DFT (PBEsol) predicts that the GeSe2(010) surface [Fdd2, orthorhombic] (film 9.8 angstroms in thickness) has an E_vac − E_CBM of 4.67 eV.
DFT (PBEsol) predicts that the Ta3WMo2(010) surface [Amm2, orthorhombic] (film 9.6 angstroms in thickness) has a WF of 4.03 eV.
DFT (PBEsol) gives a nitrogen substitutional on oxygen (N(O)) in alpha-PbO2-type GeO2 (1-in-16 replacement) an energy of substitution of 4.19 eV.
DFT (PBEsol) gives the Ge(110) surface [Ia-3, cubic] (H-passivated thin film, t = 7.4 Å) a surface energy γ relative to the bulk crystal and gas-phase H2 of 0.414 J/m2.
MACE-MPA-0 (machine-learned potential) predicts that a neutral interstitial hydrogen atom (H(i)) in Ge7Si5 [P1, triclinic] (Si-rich case, periodic cell with 24 atoms) has a defect formation enthalpy ΔHf of 0.95 eV.
HSE06@PBE predicts that the fluorite-type PbF2(111) surface (film 13.8 angstroms in thickness) has an E_vac − E_CBM of 2.20 eV.
DFT-LDA predicts that the (0001) surface of Ti2O3 [R-3c] (4.6 Å film) has a density of electronic states g(E) within roughly 0.2 eV on either side of the Fermi level of 0.594 states/eV per atom.
DFT (PBE) predicts that the TiPtGe2(010) surface [Pmc21, orthorhombic] (film 19.4 angstroms in thickness) has a WF of 4.81 eV.
DFT-LDA gives SnPtS4 [Imma, orthorhombic] a calculated lowest direct band-gap energy E_dir of 0.885 eV.
DFT (PBE) gives InAlGa2O6 [R3, rhombohedral] (remark: doubtful) a harmonic mean of the directional hole effective masses of 1.683 m₀.
PET-MAD-S 1.6 (machine-learned potential) gives the KAlMo2O8(10-10) surface [P-3m1, trigonal] (film 4.9 angstroms in thickness) a surface energy γ of 2.25 J/m2.
DFT (PBEsol) gives a neutral vacancy on the cadmium sublattice (V(Cd)) in CdMg3O4 [Pm, monoclinic] (32-atom supercell, referenced to the pure elements) a defect formation enthalpy ΔHf of 5.09 eV.
PBE+D3(BJ) predicts that an ultrathin sheet of WMoS2Se2 [Cm, monoclinic] (number of layers: 1) has a cleavage energy Ecl of 0.53 J/m2.
SCAN gives an ultrathin sheet of Ge4TeS3 a calculated E_gap of 1.30 eV.
HSE06@PBE gives a neutral sulfur-on-selenium antisite defect (S(Se)) in SnPtS2Se2 [P2/m, monoclinic] (simulation box of 24 atoms) a calculated maximum bandgap in the neighbourhood of the Fermi energy of 0.862 eV and a calculated HOMO-LUMO gap of 0.862 eV.
DFT (PBE) gives GdInN2 [R-3m] a maximum local spin moment of 6.754 Bohr magnetons and a harmonic mean of the directional hole effective masses of 0.606 m₀.
PBE+D3(BJ) gives an ultrathin sheet of Bi2InSbTe6 [Cm, monoclinic] (number of layers: 1) (remark: doubtful) an ionization potential (IP) of 5.09 eV.
HSE06 hybrid DFT gives an yttrium substitutional on lanthanum (Y(La)) (12-fold site) in La2Ti2O7 [Cmc21, orthorhombic] (1-in-8 replacement) a calculated maximum bandgap in the neighbourhood of the Fermi energy of 4.507 eV and a calculated HOMO-LUMO gap of 4.507 eV. Measurements on La2Ti2O7 (P21) find an optical gap of 4.05 eV (from a Tauc plot, at an unstated temperature, by diffuse reflectance, on a powder).
revPBE+D3(BJ) predicts that the InN(11-20) surface (film 5.3 angstroms in thickness) has a calculated lowest direct band-gap energy E_dir of 0.416 eV. Experiment gives bulk InN (P63mc) a band gap of 0.7 eV (photoluminescence).
PBE+D3(BJ) predicts that an ultrathin sheet of InGaSSe [R3m, rhombohedral] (3-layer slab) has a cleavage energy Ecl of 0.33 J/m2.
r2SCAN meta-GGA predicts that a sheet of GeTe has an E_vac − E_CBM of 3.40 eV.
rev-vdW-DF2 predicts that a neutral molybdenum-on-selenium antisite defect (Mo(Se)) (site 1 of 7) in Nb2Mo2SSe7 [P3m1, trigonal] (simulation box of 36 atoms) has a density of electronic states g(E) within roughly 0.4 eV on either side of the Fermi level of 0.527 states/eV per atom.
r2SCAN meta-GGA gives the fluorite-type CoSi2(110) surface (film 9.4 angstroms in thickness) a WF of 4.95 eV. As measured, CoSi2 (Fm-3m) has a work function of 4.4 eV (approximate mid-value of reported values).
DFT (PBEsol) predicts that Mg4ZrTiO8 [C2/m, monoclinic] has a calculated maximum bandgap in the neighbourhood of the Fermi energy of 2.985 eV and a calculated HOMO-LUMO gap of 2.985 eV.